First-principles data

formula, space group, method, remark, result, experiment
B33 HfPt, No. 63, HSE06+D3, -, unit-cell parameter a 3.278 Å; b 10.237 Å; unit cell dimension c 4.269 Å, -
fcc Ca, No. 225, DFT-PBE, -, unit-cell parameter a 5.526 Å, "a = 5.56 Å (fcc, X-ray diffraction)"
beta-pyrochlore KOs2O6, -, PBE0, -, unit-cell parameter a 10.074 Å, "a = 10.101 Å (cubic beta-pyrochlore, X-ray diffraction)"
Nd3Ni13B2, P6/mmm, PBE0, -, unit-cell parameter a 4.998 Å; unit cell dimension c 11.004 Å, "a = 5.005, c = 10.904 Å (hexagonal, X-ray diffraction)"
CeCoIn5, No. 123, B3LYP, -, unit-cell parameter a 4.795 Å; unit cell dimension c 7.677 Å, "a = 4.62, c = 7.56 Å (powder X-ray diffraction)"
corundum-type Ti2O3, R-3c, DFT-PBE, -, unit-cell parameter a 5.103 Å; unit cell dimension c 13.992 Å, "a = 5.148, c = 13.63 Å (corundum type)"
AgVO2(IO3)2, Pccn, BLYP, it relaxed far from the starting structure, unit-cell parameter a 11.062 Å; b 19.962 Å; unit cell dimension c 14.383 Å, -
K2ReH9, No. 189, optB88-vdW, -, unit-cell parameter a 9.444 Å; unit cell dimension c 5.481 Å, "a = 9.607, c = 5.508 Å (hexagonal)"
GaBr3, P21/c, optB88-vdW, -, unit-cell parameter a 8.886 Å; b 5.540 Å; unit cell dimension c 10.939 Å; β 107.63 deg, -
sulvanite-type Cu3NbSe4, -, r2SCAN+rVV10, -, unit-cell parameter a 5.612 Å, a = 5.654 Å (powder)
Ba4Ru3O10, No. 64, optB86b-vdW, -, unit-cell parameter a 5.749 Å; b 13.257 Å; unit cell dimension c 13.043 Å, "a = 5.759, b = 13.228, c = 13.034 Å (single crystal, 20 K, synchrotron single-crystal X-ray diffraction, on the paper's own axes)"
VCo3, No. 194, PBE+D3, -, unit-cell parameter a 4.924 Å; unit cell dimension c 12.004 Å, "a = 5.032, c = 12.27 Å (diffraction)"
K6Yb3P5S20, No. 15, revPBE, -, unit-cell parameter a 28.308 Å; b 13.149 Å; unit cell dimension c 26.277 Å; β 118.16 deg, -
half-Heusler ErPdSb, -, revPBE+D3, -, unit-cell parameter a 6.448 Å, "a = 6.472 Å (single crystal, single-crystal X-ray diffraction)"
Dy3Ga5O12, No. 230, HSEsol, -, unit-cell parameter a 12.168 Å, "a = 12.311 Å (cubic garnet, 300 K, powder XRD)"
filled skutterudite CeRu4Sb12, -, r2SCAN+D3, -, unit-cell parameter a 9.277 Å, a = 9.272 Å
α-BeH2, -, SCAN, -, unit-cell parameter a 4.089 Å; b 8.928 Å; unit cell dimension c 7.610 Å, "a = 4.16, b = 9.082, c = 7.707 Å (diffraction, on the paper's own axes)"
H4B2O4, No. 14, r2SCAN+D3, -, unit-cell parameter a 7.174 Å; b 7.620 Å; unit cell dimension c 6.860 Å; β 114.27 deg, -
Cs2CdGe3Se8, No. 19, vdW-DF-cx, -, unit-cell parameter a 7.676 Å; b 12.416 Å; unit cell dimension c 17.855 Å, "a = 7.705, b = 12.682, c = 17.821 Å (293 K, diffraction, on the paper's own axes)"
PrNi5, P6/mmm, DFT (LDA), -, unit-cell parameter a 4.858 Å; unit cell dimension c 3.853 Å, "a = 4.948, c = 3.973 Å (CaCu5 type)"
Heusler Ni2MnSn, Fm-3m, DFT-PBEsol, -, unit-cell parameter a 5.961 Å, a = 6.048 Å (L2_1 (Heusler))
RbY(TeO3)2, No. 62, hybrid DFT (HSE06), -, unit-cell parameter a 13.963 Å; b 6.025 Å; unit cell dimension c 9.014 Å, "a = 13.728, b = 6.041, c = 8.632 Å (298 K, diffraction, on the paper's own axes)"
BiTaO4, No. 52, MS2, -, unit-cell parameter a 5.651 Å; b 11.754 Å; unit cell dimension c 4.969 Å, "a = 5.638, b = 11.773, c = 4.961 Å (diffraction, on the paper's own axes)"
Ce15B8N25, No. 167, r2SCAN+D3, -, unit-cell parameter a 14.164 Å; unit cell dimension c 20.838 Å, "a = 14.5, c = 21.155 Å (diffraction)"